First-principles data

HZO (HfZrO4) [I-4m2, tetragonal] | LDA | volume: 13.7 Å³ per atom
Zr3HfSe8 [P-43m, cubic], P = 0.5 GPa | GFN1-xTB (tight binding) | volume: 23.5 Å³ per atom
YMnC [P4/nmm] | GGA-PBEsol | volume: 14.5 Å³ per atom
Zn3Mg4O7 [R3m, rhombohedral] | MACE-MPA-0 (machine-learned potential) | volume: 9.9 Å³ per atom
AlGaP2 [R3m, rhombohedral] | LDA | volume: 20.3 Å³ per atom
NiPtFe [P3m1, trigonal] | EAM (force field) | volume: 12.1 Å³ per atom
TiZr2HfN4 [P2/m, monoclinic] | PET-OMAD-S (machine-learned potential) | volume: 11.1 Å³ per atom
TiScLa2O6 [I4/m, tetragonal] | MACE-MPA-0 (machine-learned potential) | volume: 12.8 Å³ per atom
antimony (Sb) [Fm-3m, cubic] | r²SCAN | volume: 27.1 Å³ per atom; vs experiment: volume = 24.49 Å³/atom (diffraction)
ZrHf2CN2 [C2, monoclinic], C2 ordered phase | GGA-PBEsol | volume: 11.8 Å³ per atom
Cd2BeSe3 [P3m1] | GGA-PBEsol | volume: 24.3 Å³ per atom
titanium orthosilicate (TiSiO4) [I-4, tetragonal] | rigid-ion Morse (force field) | volume: 20.0 Å³ per atom
alpha-copper indium diselenide | GGA-PBEsol | volume: 24.1 Å³ per atom; vs experiment: volume = 24.29 Å³/atom (diffraction)
WNbO4 [P-6m2, hexagonal], +0.5% biaxial strain parallel to (0001) | PBE+D3(BJ) | volume: 12.0 Å³ per atom
3C-SiC [F-43m], at 5 GPa | PW91 | volume: 10.3 Å³ per atom; vs experiment: SiC (F-43m) at ambient pressure: volume = 10.35 Å³/atom (diffraction)
forsterite (magnesium orthosilicate), P = 7.5 GPa | GGA-PBE | volume: 10.1 Å³ per atom; vs experiment: Mg2SiO4 (Pnma) at ambient pressure: volume = 10.34 Å³/atom (diffraction)
germanium (Ge) [P4_32_12, tetragonal] | GFN1-xTB (tight binding) | volume: 22.4 Å³ per atom; vs experiment: volume = 20.45 Å³/atom (diffraction)
LaAu [Cmcm] | SevenNet-l3i5 (machine-learned potential) | volume: 28.1 Å³ per atom
Al2Cr3TiC2 [P3m1, trigonal], ε_[11-20] = +2%, uniaxial | GGA-PBEsol | volume: 11.5 Å³ per atom
PtCo2Si6 [Immm, orthorhombic], -2.25% biaxial strain parallel to (100) | GGA-PBEsol | volume: 13.2 Å³ per atom
Zn2MgO3 [C2/m, monoclinic], ordering with C2/m symmetry, 50% of pairs unlike | rigid-ion Morse (force field) | volume: 9.2 Å³ per atom
TiRhAl2 [Pmc21] | GGA-PBEsol | volume: 14.6 Å³ per atom
AuInS3 [C2/c, monoclinic] | PET-OMAD-S (machine-learned potential) | volume: 21.3 Å³ per atom
ReWNb2Zr2 [C2/m, monoclinic] | r²SCAN | volume: 19.0 Å³ per atom